Formula	Space group	Case	Theory	Remark	Result	measured
TaAl2	I41/amd	at 4 GPa	DFT (PBE)	-	unit cell dimension a 3.926 angstrom; cell parameter along the c axis 24.57 angstrom; ρ 8.240 g/cm³; avg. NN distance rNN 2.703 angstrom; mean distance between the tantalum site and the 12 closest atoms 2.831 angstrom	-
monoclinic ordered GaSe0.25S0.75	Pm, No. 6	-	DFT (PBEsol)	doubtful	unit cell dimension a 5.320 angstrom	-
rhombohedral ordered Sn0.6Ge0.3Si0.1	R3m, No. 160	(0001) in-plane biaxial strain of -0.8%	DFT (PBE)	-	unit cell dimension a 4.398 angstrom; cell parameter along the c axis 55.01 angstrom; ρ 5.181 g/cm³; avg. NN distance rNN 2.674 angstrom; shortest center-to-vertex distance in the Sn coordination polyhedron 2.620 angstrom; longest Sn–X distance (X = first-shell neighbor) 2.871 angstrom	-
paramelaconite (Cu4O3)	-	(001) in-plane biaxial strain of +3.6%	DFT-LDA	-	unit cell dimension a 5.937 angstrom; cell parameter along the c axis 9.334 angstrom; ρ 6.101 g/cm³; avg. NN distance rNN 1.842 angstrom; shortest center-to-vertex distance in the O coordination polyhedron 1.807 angstrom; longest O–X distance (X = first-shell neighbor) 1.975 angstrom	unstrained Cu4O3 (I41/amd): a = 5.837, c = 9.932 Å; unstrained Cu4O3 (paramelaconite, tetragonal, I41/amd): density = 6.04 g/cm³
monoclinic ordered W0.5Mo0.5Pt	Pm, No. 6	under uniaxial strain of +3% in the [001] direction	DFT (r2SCAN)	-	unit cell dimension a 5.600 angstrom; b-axis lattice constant 4.462 angstrom; cell parameter along the c axis 5.775 angstrom; ρ 17.94 g/cm³; avg. NN distance rNN 2.738 angstrom; shortest center-to-vertex distance in the W coordination polyhedron 2.697 angstrom	-
HfNbTi2O8	Pm	-	DFT (PBE)	-	unit cell dimension a 4.751 angstrom; b-axis lattice constant 3.068 angstrom; cell parameter along the c axis 9.513 angstrom; ρ 5.929 g/cm³; avg. NN distance rNN 1.999 angstrom; β (conventional cell) 90.53 deg	-
YGe2SbTe5	P3m1	+2.4% uniaxial strain along [0001]	rev-vdW-DF2	-	unit cell dimension a 4.252 angstrom; cell parameter along the c axis 17.62 angstrom; ρ 5.982 g/cm³; avg. NN distance rNN 2.984 angstrom; shortest center-to-vertex distance in the Te coordination polyhedron 2.935 angstrom; longest Te–X distance (X = first-shell neighbor) 3.279 angstrom	-
Ag5CuSn6	P-3m1	-1% biaxial strain in the (0001) plane	DFT-LDA	-	unit cell dimension a 4.201 angstrom; cell parameter along the c axis 16.22 angstrom; ρ 8.811 g/cm³; avg. NN distance rNN 2.712 angstrom; shortest center-to-vertex distance in the Sn coordination polyhedron 2.680 angstrom; longest Sn–X distance (X = first-shell neighbor) 2.821 angstrom	-
monoclinic MnB2O4	C2/c, No. 15	-	PBE+U	-	unit cell dimension a 9.733 angstrom; b-axis lattice constant 5.877 angstrom; cell parameter along the c axis 4.491 angstrom; β (conventional cell) 107.9 deg	-
Ni3Ag3Sn2	Pm	-	DFT (PBE)	-	unit cell dimension a 5.368 angstrom; b-axis lattice constant 4.396 angstrom; cell parameter along the c axis 5.543 angstrom; ρ 9.370 g/cm³; avg. NN distance rNN 2.627 angstrom; β (conventional cell) 93.19 deg	-
rhombohedral La2NP	R-3m, No. 166	(0001) in-plane biaxial strain of +1%	DFT (PBE)	-	unit cell dimension a 4.025 angstrom; cell parameter along the c axis 19.77 angstrom; ρ 5.797 g/cm³; avg. NN distance rNN 2.797 angstrom; shortest center-to-vertex distance in the N coordination polyhedron 2.742 angstrom; longest N–X distance (X = first-shell neighbor) 2.742 angstrom	-
CuC5N3H4S	P21	-	PBE+D3(BJ)	-	unit cell dimension a 3.737 angstrom; b-axis lattice constant 10.56 angstrom; cell parameter along the c axis 8.164 angstrom; ρ 2.103 g/cm³; avg. NN distance rNN 1.234 angstrom; β (conventional cell) 98.39 deg	-
CaAl2Si2	P-3m1	+3% biaxial strain in the (0001) plane	DFT (PBE)	-	unit cell dimension a 4.283 angstrom; cell parameter along the c axis 6.955 angstrom; ρ 2.258 g/cm³; avg. NN distance rNN 2.671 angstrom; shortest center-to-vertex distance in the Si coordination polyhedron 2.568 angstrom; longest Si–X distance (X = first-shell neighbor) 2.587 angstrom	unstrained CaAl2Si2 (P-3m1): a = 4.13, c = 7.145 Å (diffraction)
hexagonal ordered Sn0.25Ge0.75	P6_3mc, No. 186	under uniaxial strain of -3% in the [0001] direction	DFT (r2SCAN)	-	unit cell dimension a 4.194 angstrom; cell parameter along the c axis 13.29 angstrom; ρ 5.523 g/cm³; avg. NN distance rNN 2.483 angstrom; shortest center-to-vertex distance in the Ge coordination polyhedron 2.412 angstrom; longest Ge–X distance (X = first-shell neighbor) 2.622 angstrom	-
monoclinic hafnium zirconium nitride (HfZr2N3)	C2/m, No. 12	-	DFT (PBEsol)	-	unit cell dimension a 5.553 angstrom; b-axis lattice constant 9.622 angstrom; cell parameter along the c axis 5.557 angstrom; ρ 9.558 g/cm³; avg. NN distance rNN 2.249 angstrom; β (conventional cell) 109.4 deg	-
LaTaO4	I-4m2	-0.5% uniaxial strain along [110]	DFT (PBEsol)	-	unit cell dimension a 4.016 angstrom; cell parameter along the c axis 11.91 angstrom; ρ 6.638 g/cm³; avg. NN distance rNN 2.034 angstrom; shortest center-to-vertex distance in the O coordination polyhedron 1.972 angstrom; longest O–X distance (X = first-shell neighbor) 2.021 angstrom	-
monoclinic ordered WS0.25Se1.75	Cm, No. 8	under uniaxial strain of +3% in the [100] direction	PBE+D3(BJ)	-	unit cell dimension a 26.86 angstrom; b-axis lattice constant 3.261 angstrom; cell parameter along the c axis 5.648 angstrom; ρ 9.108 g/cm³; avg. NN distance rNN 2.505 angstrom; shortest center-to-vertex distance in the Se coordination polyhedron 2.533 angstrom	-
orthorhombic scandium lead tantalum oxide (ScPb2TaO6)	Pmm2, No. 25	under uniaxial strain of -1% in the [100] direction	DFT (r2SCAN)	-	unit cell dimension a 3.984 angstrom; b-axis lattice constant 8.148 angstrom; cell parameter along the c axis 4.248 angstrom; ρ 8.866 g/cm³; avg. NN distance rNN 2.045 angstrom; shortest center-to-vertex distance in the Ta coordination polyhedron 1.847 angstrom	-
rhombohedral intermetallic Co2Cu3Al2	R3m, No. 160	(0001) in-plane biaxial strain of -0.5%	DFT (PBEsol)	-	unit cell dimension a 2.596 angstrom; cell parameter along the c axis 42.80 angstrom; ρ 7.226 g/cm³; avg. NN distance rNN 2.505 angstrom; shortest center-to-vertex distance in the Co coordination polyhedron 2.426 angstrom; longest Co–X distance (X = first-shell neighbor) 2.596 angstrom	-
tetragonal strontium indium vanadium oxide (SrInVO4)	I4mm, No. 107	under 5 GPa pressure	DFT (r2SCAN)	doubtful: the cells may be in different spin or electronic states, so their differences needn't come from the stated change	unit cell dimension a 3.763 angstrom; cell parameter along the c axis 12.46 angstrom; ρ 5.972 g/cm³; avg. NN distance rNN 2.048 angstrom; shortest center-to-vertex distance in the In coordination polyhedron 2.370 angstrom; longest In–X distance (X = first-shell neighbor) 2.703 angstrom	-
rhombohedral cadmium titanium tin oxide (Cd2TiSnO6)	R3, No. 146	-	DFT (PBEsol)	-	unit cell dimension a 5.380 angstrom; cell parameter along the c axis 14.88 angstrom; ρ 6.508 g/cm³; avg. NN distance rNN 2.025 angstrom; shortest center-to-vertex distance in the Ti coordination polyhedron 1.910 angstrom; longest Ti–X distance (X = first-shell neighbor) 2.069 angstrom	-
Ta2O5	Pmm2	-	DFT (PBEsol)	-	unit cell dimension a 3.835 angstrom; b-axis lattice constant 7.310 angstrom; cell parameter along the c axis 6.188 angstrom; ρ 8.461 g/cm³; avg. NN distance rNN 1.934 angstrom; shortest center-to-vertex distance in the O coordination polyhedron 1.921 angstrom	Ta2O5 (β (orthorhombic)): density = 8.18 g/cm³ (296 K)
hexagonal intermetallic Au2AlSn	P-6m2, No. 187	-	DFT (PBEsol)	-	unit cell dimension a 4.098 angstrom; cell parameter along the c axis 5.575 angstrom; ρ 11.05 g/cm³; avg. NN distance rNN 2.708 angstrom; shortest center-to-vertex distance in the Sn coordination polyhedron 2.776 angstrom; longest Sn–X distance (X = first-shell neighbor) 2.776 angstrom	-
trigonal yttrium lutetium fluoride (YLu2F9)	P-3m1, No. 164	-	DFT (PBEsol)	doubtful	unit cell dimension a 3.877 angstrom; cell parameter along the c axis 12.85 angstrom; avg. NN distance rNN 2.212 angstrom; shortest center-to-vertex distance in the Lu coordination polyhedron 2.133 angstrom; longest Lu–X distance (X = first-shell neighbor) 2.284 angstrom	-